DFT results

Q: What does PBEsol give for S3Se4Zn7 [Imm2, orthorhombic]?
A: The atomic volume is 21.0 Å³/atom.

Task: estimate the PBEsol result for the Pd-Al compound Pd7Al [Fm-3m, cubic].
Answer: atomic volume 14.4 Å³/atom

Task: estimate the r²SCAN result for the platinum zinc germanide PtZn2Ge [P63/mmc, hexagonal] (under biaxial strain of +3% in the (0001) plane).
Answer: atomic volume 16.7 Å³/atom

Task: estimate the r²SCAN result for the Ca-Sc-Sn compound CaScSn6 [P4/mmm, tetragonal].
Answer: atomic volume 25.4 Å³/atom

Task: estimate the AM05 result for BaPdO3 [P63mc].
Answer: atomic volume 15.2 Å³/atom

Q: What does HSE12s give for the Ta-Co-Ni-Ga compound TaCoNiGa [F-43m, cubic] (remark: doubtful: a missing or small moment may come from starting with too little spin, or none)?
A: The atomic volume is 12.7 Å³/atom.

Q: What does PET-MAD-S 1.6+D3(BJ) (machine-learned potential) give for the tantalum fluoride TaF5 [P4/n, tetragonal]?
A: The atomic volume is 13.6 Å³/atom.
As measured, TaF5 (C2/m) has a volume of 14.23 Å³/atom (diffraction).

Q: What does PBEsol give for NbCo2NiSi5 [P3m1] (+1% uniaxial strain along [1-100])?
A: The atomic volume is 13.4 Å³/atom.

Task: estimate the r²SCAN result for Sc6Ga2N [Fm-3m].
Answer: atomic volume 18.8 Å³/atom

Task: estimate the SevenNet-l3i5 (machine-learned potential) result for the Rh-Cu compound Rh2Cu7 [P-31m, trigonal].
Answer: atomic volume 12.6 Å³/atom

Q: What does PBEsol give for γ''-NbNi3 ([001] axis strained uniaxially by +2%)?
A: The atomic volume is 12.0 Å³/atom.
Experimentally, unstrained NbNi3 (I4/mmm) has a volume of 12.14 Å³/atom (diffraction).

Q: What does PBEsol give for the Pu-Rh compound PuRh3 [Pm-3m, cubic] (under biaxial strain of +1% in the (110) plane)?
A: The atomic volume is 15.4 Å³/atom.
As measured, unstrained PuRh3 (Pm-3m) has a volume of 16.51 Å³/atom (diffraction).

Task: estimate the EAM (force field) result for the Ti-W-Al compound TiWAl10 [P312, trigonal] (under biaxial strain of +1% in the (0001) plane).
Answer: atomic volume 17.2 Å³/atom

Task: estimate the PBEsol result for Ag [I4/mmm, tetragonal].
Answer: atomic volume 16.8 Å³/atom
When Ag (Fm-3m) is measured, the volume is 16.87 Å³/atom (diffraction).

Task: estimate the MACE-MPA-0+D3(BJ) (machine-learned potential) result for RbErS2 [R-3m] (at 2 GPa).
Answer: atomic volume 25.2 Å³/atom
In the lab, RbErS2 (R-3m) at ambient pressure shows a volume of 26.67 Å³/atom (293 K, diffraction).

Task: estimate the MACE-MPA-0 (machine-learned potential) result for the Sc-Mn-Ni compound Sc2MnNi3 [Cmmm, orthorhombic] ([001] axis strained uniaxially by +1.6%).
Answer: atomic volume 14.5 Å³/atom

Q: What does r²SCAN+D3(BJ) give for the zinc aluminum telluride Zn2Al2Te5 [P-3m1, trigonal]?
A: The atomic volume is 28.3 Å³/atom.

Task: estimate the r²SCAN result for the lithium ruthenium oxide LiRuO3 [R-3m, rhombohedral].
Answer: atomic volume 12.0 Å³/atom

Q: What does PBEsol give for Hf2O8SiTi [Cmm2, orthorhombic] (under biaxial strain of -1% in the (001) plane)?
A: The atomic volume is 10.5 Å³/atom.

Task: estimate the PBEsol result for the rubidium manganese iodide Rb2MnI4 [I4/mmm, tetragonal] (remark: not the ground state).
Answer: atomic volume 41.4 Å³/atom

Q: What does r²SCAN give for cubic perovskite BaBiO3 (at 6 GPa)?
A: The atomic volume is 16.0 Å³/atom.
Experimentally, BaBiO3 (C2/m) at ambient pressure has a volume of 16.35 Å³/atom (diffraction).

Q: What does LDA give for the cesium aluminum fluoride CsAlF4 [P4/mmm, tetragonal]?
A: The atomic volume is 14.2 Å³/atom.
Measurements on CsAlF4 (P-62m) find a volume of 16.12 Å³/atom (diffraction).

Task: estimate the r²SCAN result for the cesium sodium zinc sulfide CsNaZnS2 [C2/c, monoclinic] ([100] axis strained uniaxially by +3%).
Answer: atomic volume 26.5 Å³/atom

Task: estimate the r²SCAN+D3(BJ)-ATM result for C6H5NO3 [P21/m, monoclinic].
Answer: atomic volume 9.7 Å³/atom
Experiment gives it a volume of 9.91 Å³/atom (125 K, diffraction).